* CrVTa$_{3}$N$_{5}$ in R3m: HISS density of states within about 0.2 eV of the Fermi level 0.175 states/eV per atom, spin polarisation near the Fermi level -41.46 %, largest spin moment on one atom 2.544 μB
* PtPdRh$_{6}$ in Cmmm: GGA-PBEsol volume 13.8 Å³ per atom
* 2H delafossite AlCuO$_{2}$, +1.5% biaxial strain in the (10-10) plane: GGA-PBEsol calculated smallest direct gap 2.408 eV
* YNiSb in F-43m, -1.6% biaxial strain in the (001) plane: LDA calculated smallest direct gap 1.325 eV
* Al$_{2}$Pd$_{5}$Np in I4/mmm: SevenNet-0 (machine-learned potential) (remark: not the ground state) formation energy -0.61 eV per atom
* TaNb$_{2}$TiC$_{4}$ in P2/m: GGA-PBEsol density of states within about 0.2 eV of the Fermi level 0.331 states/eV per atom
* Cd$_{4}$Se$_{3}$Te in Cm, +2.4% biaxial strain in the (100) plane: MACE-MPA-0 (machine-learned potential) energy relative to the unstrained cell 7.768 meV/atom, mean in-plane stress, positive in tension 1.587 GPa
* NiMo$_{4}$Ru in P3m1, at 2.5 GPa: SOGGA density of states within about 0.2 eV of the Fermi level 0.939 states/eV per atom
* NbV7B8 in C2, +2% biaxial strain in the (001) plane: r²SCAN longest distance from Nb to its first shell of neighbours 2.438 Å, strain normal to the (001) plane -0.600 %
* L10 CoPt in P4/mmm, -0.75% biaxial strain in the (001) plane: PBEsol+SOC magnetic moment 1.05 μB per atom; vs measured: unstrained CoPt (P4/mmm): net moment 1.2 μB/atom
* VTe2 in R3m: r²SCAN+D3(BJ) magnetic moment 0.33 μB per atom
* Bi$_{3}$Ca$_{7}$O$_{2}$ in I4/mmm, +1.6% biaxial strain in the (001) plane: HSEsol volume 24.8 Å³ per atom